Computed values

At the PET-OMat-S (machine-learned potential) level, CuAu-I AlGaAs$_{2}$ shows a B$_{0}$ of 63 GPa. According to PET-MAD-S 1.6+D3(BJ) (machine-learned potential), Ge$_{3}$Si$_{3}$N$_{8}$ (P-6) ((0001)-plane biaxial strain: +3%) has an atomic volume of 12 Å³ per atom. At the vdW-DF-cx level, FeMnBi$_{2}$O$_{6}$ (R3) shows a density of states within about 0.2 eV of the Fermi energy of 0.405 states/eV per atom, a spin polarisation near the Fermi level of -97.15 % and a largest local magnetic moment (spin contribution) of 3.512 μB. At the rVV10 level, NbV4Si3 (I4/mcm) shows a density of states within about 0.4 eV of the Fermi energy of 0.761 states/eV per atom. At the PBE level, Cd$_{2}$CuMn (P4/mmm) ((001)-plane biaxial strain: +1.2%) (remark: doubtful) shows a strain energy of 0.233 meV atom⁻¹. According to PBEsol, Ba$_{2}$Sb (I4/mmm) (strained +5.4% in shear between [110] and [001]) has a density of states within about 0.2 eV of the Fermi energy of 0.599 states/eV per atom. At the PBE level, Ti$_{2}$SrBaO$_{6}$ (Fm-3m) (-1.5% uniaxial deformation along [111]) shows a calculated E$_{g}$ (direct) of 1.752 eV. In experiments on Ti2SrBaO6 (alloy, Pm-3m), the smallest direct gap is 3.96 eV (film, optical transmittance). According to PBE, Pb2ZrNbO6 (P4/mmm) has a density of states within about 0.2 eV of the Fermi energy of 0.405 states/eV per atom. According to PBE, HfGeO4 (Cmmm) has a lowest optical phonon frequency at Γ (imaginary shown as negative) of 138.1 cm⁻¹, a one-third of the trace of the high-frequency dielectric tensor of 4.711 and a mean long-wavelength refractive index of 2.171. At the LDA level, Zn$_{17}$La$_{2}$ (R-3m) (+2.25% uniaxial deformation along [1-100]) shows a density of states within about 0.4 eV of the Fermi energy of 0.265 states/eV per atom. At the LDA level, WS$_{3}$ (P4/ncc) shows a relative energy vs. the P4/nmm polymorph of -316.7 meV atom⁻¹. At the PBE+D3(BJ) level, TaWMo2Se8 (Pmm2) (+1.12% shear strain between [100] and [001]) shows an average distance from each atom to its closest neighbor of 2.539 angstrom, a minimum first-shell distance around W of 2.536 angstrom and a distance from tungsten to the furthest atom in its first coordination sphere of 2.544 angstrom. According to PET-OMAD-S (machine-learned potential), AlCu$_{2}$Ag$_{2}$ (R3m) has an atomic volume of 14 Å³ per atom. At the HSE06@PBE level, SnCdO$_{3}$ (Pnma) (+2.25% uniaxial deformation along [010]) shows a calculated E$_{g}$ (direct) of 2.406 eV. As measured, unstrained SnCdO3 (Pnma) has an optical gap of 3.0 eV (at an unstated temperature). At the PET-OMat-S+D3(BJ) (machine-learned potential) level, In$_{8}$N$_{5}$P$_{3}$ (P3m1) ((0001)-plane biaxial strain: -3%) shows a strain energy of 16.29 meV atom⁻¹ and a mean in-plane stress σ$_{∥}$ (positive = tensile) of -4.742 GPa. According to PBEsol, SnMgN$_{2}$ (P3m1) (constrained to the MgGeN$_{2}$ lattice) has a lowest optical phonon frequency at Γ (imaginary shown as negative) of 83.32 cm⁻¹.